rhombohedral HfTi2V2N5 (space group R3m), +1.6% isotropic strain within the (0001) plane by SevenNet-l3i5 (machine-learned potential) → average volume per atom 10 Å3/atom
Sr2ZnWO6 (space group Fm-3m), at 2 GPa by PBE → average volume per atom 13 Å3/atom; vs expt.: Sr2ZnWO6 (Fm-3m) at ambient pressure: volume 12.59 Å³/atom (diffraction)
trigonal Y2PTe2S (space group P-3m1) by PBE → average volume per atom 25 Å3/atom
BiSb3S6, 2D form, in the unit cell of BiSb3Se6 by LDA (remark: doubtful) → electron affinity 5.8 eV